First-principles data

Co<sub>5</sub>Zr<sub>4</sub>Mg (P4/mmm), on the lattice of MgTi4Co5
functional: PBEsol
remark: doubtful
density of states within about 0.2 eV of the Fermi energy: 0.781 states/eV per atom

Co<sub>2</sub>Ir (Fd-3m)
functional: MACE-MPA-0 (machine-learned potential)
polycrystalline longitudinal sound velocity: 5.418 km s⁻¹
transverse acoustic velocity v<sub>T</sub> in polycrystalline form: 2.846 km s⁻¹
elastic Debye temperature θ<sub>D</sub>: 412.0 K

Al<sub>2</sub>Ga<sub>3</sub>N<sub>4</sub>P (R3m), +2.4% uniaxial strain along [0001], other dimensions held
functional: r²SCAN
⟨d<sub>NN</sub>⟩: 1.981 Å
min. Ga–1NN distance: 1.968 Å
maximum first-shell Ga–neighbour separation r<sub>max</sub>: 1.998 Å

Al<sub>3</sub>Ga<sub>3</sub>ScN<sub>7</sub> (Cm)
functional: MACE-MPA-0 (machine-learned potential)
lowest zone-center optical phonon frequency (negative if imaginary): 114.4 1/cm

AlCo<sub>3</sub>W<sub>2</sub> (P4/mmm), on the lattice of Ti2Co3Al
functional: vdW-DF-C09
calculated E<sub>g</sub>: 0.00 eV

BiCu<sub>2</sub>Ba<sub>2</sub>Sb (P-4m2)
functional: PBEsol
remark: without LO-TO splitting
ω<sub>max</sub>(Γ): 128 1/cm

WTa<sub>2</sub>Ge<sub>2</sub> (P4/mbm), +1.5% biaxial strain in the (001) plane
functional: r²SCAN
density of states within about 0.2 eV of the Fermi energy: 0.517 states/eV per atom
ΔE vs. the undeformed cell: 7.630 meV per atom
mean in-plane normal stress in the tension-positive convention: 4.904 GPa

ordered Hf<sub>1.5</sub>Zr<sub>0.5</sub>Ni<sub>2</sub>GaSb (C2), +1.2% uniaxial strain along [001]
functional: r²SCAN
cell volume per atom: 17.8 Å³ per atom

cubic MoC (Fm-3m)
functional: OFR2
calculated E<sub>g</sub>: 0.00 eV
measured: band gap = 0 eV (NaCl type, a metal, no gap)

87R-carborundum, +2.4% biaxial strain in the (0001) plane
functional: r²SCAN
cell volume per atom: 10.8 Å³ per atom
measured: unstrained SiC (R3m): volume = 10.35 Å³/atom (diffraction)

Ca2OPo (P4/nmm)
functional: PET-MAD-S 1.6 (machine-learned potential)
remark: without LO-TO splitting
ω<sub>max</sub>(Γ): 411 1/cm

GeSi<sub>10</sub>C<sub>5</sub> (P3m1), at 8 GPa
functional: HSE06
density of states within about 0.4 eV of the Fermi energy: 0.184 states/eV per atom

Al<sub>3</sub>Hf<sub>4</sub> (P6/mmm)
functional: LDA
density of states within about 0.2 eV of the Fermi energy: 0.434 states/eV per atom

TiTaBa<sub>2</sub>O<sub>6</sub> (P4/mmm)
functional: optB86b-vdW
remark: doubtful: it includes the strain energy of another functional's geometry
enthalpy of formation: -3.32 eV atom⁻¹

La2ScInO6 (P21/c)
functional: HSE06
lattice constant a: 8.177 Å
b-axis lattice constant: 5.685 Å
c: 5.863 Å
crystallographic density D<sub>x</sub>: 6.502 g cm⁻³
⟨d<sub>NN</sub>⟩: 2.170 Å
β angle of the conventional unit cell: 90.08 degrees

Al4W2Mo3 (P-3m1)
functional: PET-OMAD-S (machine-learned potential)
remark: without LO-TO splitting
ω<sub>max</sub>(Γ): 358 1/cm

Sb<sub>4</sub>TeSe<sub>3</sub>Cl<sub>4</sub> (P3m1), -2.4% biaxial strain in the (0001) plane
functional: r2SCAN+D3(BJ)
conduction-band effective mass: 0.24 m0

Al<sub>6</sub>Cu<sub>3</sub>Co (P3m1)
functional: PET-OMat-S (machine-learned potential)
cell volume per atom: 14.5 Å³ per atom

Al<sub>2</sub>CS (P-4m2)
functional: r²SCAN
conduction-band effective mass: 0.27 m0

Co<sub>2</sub>Ru<sub>4</sub>NbMo (Pmm2)
functional: PBEsol
density of states within about 0.2 eV of the Fermi energy: 0.935 states/eV per atom

YGeTaO<sub>6</sub> (P312)
functional: LDA
remark: doubtful
harmonic mean of the directional hole effective masses: 2.113 m0

Zr<sub>3</sub>SrBaO<sub>8</sub> (Cm)
functional: r²SCAN
cell volume per atom: 16.0 Å³ per atom

Fe<sub>3</sub>Mn (R-3m), +1.2% uniaxial strain along [0001]
functional: MEAM (force field)
ΔE vs. the undeformed cell: 1.453 meV per atom
uniaxial normal stress (compression negative): 3.229 GPa

Nb4V4Ru4Al3Ga (P-43m), on the lattice of Nb4Mn4Ru4Al3Ga
functional: PBEsol
calculated E<sub>g</sub>: 0.00 eV